According to HSE06, Bi₆Cu₃S₁₀I (Pnma) (structure from r2SCAN relaxation) has a calculated electronic band gap of 1.37 eV. At the r2SCAN0 level, alpha-manganese(II,III) oxide shows a calculated electronic band gap of 3.95 eV. According to PBE0, scacchite (manganese(II) chloride) (R-3m) has a calculated electronic band gap of 6.05 eV. According to CAM-B3LYP, Bi4GeTe7 (P-3m1) (on the r2SCAN+rVV10 structure) has a calculated electronic band gap of 2.99 eV. As measured, it has a band gap of 0.21 eV (electrical resistivity). According to G0W0@r2SCAN, mixed-valence perovskite CsAuCl₃ (geometry: r2SCAN-rVV10) has a calculated electronic band gap of 1.18 eV. According to HISS, Rb2Cu2TiS4 (P42/mcm) (on the r2SCAN structure) has a calculated electronic band gap of 2.95 eV. Measurements on it find a band gap of 2.19 eV (optical absorption). At the vdW-DF3-opt2 level, bismuth manganese oxide (BiMn₂O₅) (Pbam) shows a calculated electronic band gap of 0.74 eV. In experiments on BiMn2O5 (Pbam), the band gap is 1.2 eV (approximate value). According to QSGW with the vertex, rock-salt PbSe (Fm-3m) (on the r2SCAN+rVV10 structure) has a calculated electronic band gap of 0.89 eV. As measured, it has a band gap of 0.27 eV (powder, diffuse reflectance). According to HSEsol, BaGd2CuO5 (Pnma) has a calculated electronic band gap of 3.56 eV. At the HSEsol level, Rb₄Ge(P₂S₆)₂ (C2/c) shows a calculated electronic band gap of 3.26 eV. In experiments on Rb4Ge(P2S6)2 (monoclinic), the band gap is 3.0 eV. According to PBEsol with ACBN0's U's, alpha-tin selenide (geometry: r2SCAN-rVV10) has a calculated electronic band gap of 0.90 eV. In the lab, it shows a band gap of 0.9 eV (Pnma, indirect). At the r2SCANh level, β-NaFeO2-type lithium thiogallate shows a calculated electronic band gap of 4.33 eV. In experiments on it, the band gap is 4.15 eV (orthorhombic Pna21, single crystal, optical absorption). According to G0W0@PBE, Rb₃Ta₂AsS₁₁ (Cc) (geometry: r2SCAN-rVV10) has a calculated electronic band gap of 3.11 eV. Experimentally, Rb3Ta2AsS11 (Cc) has an optical gap of 2.21 eV (powder, electronic absorption spectroscopy). At the BEEF-vdW level, scheelite-type barium molybdate shows a calculated electronic band gap of 4.04 eV. Experimentally, it has an optical gap of 4.47 eV (scheelite, powder, ball-milled 30 min at 850 rpm, crystallite size 27 nm, UV-Vis absorption). According to PBEsol with its own U and V, BaV₂O₆·H₂O (P2₁2₁2₁) (structure from r2SCAN relaxation) has a calculated electronic band gap of 4.31 eV. At the PBE0 level, holmium nitride (HoN) (Fm-3m) (remark: 4f levels left out) shows a calculated electronic band gap of 1.53 eV. Experimentally, HoN (Fm-3m) has a smallest direct gap of 1.48 eV (film, optical spectroscopy).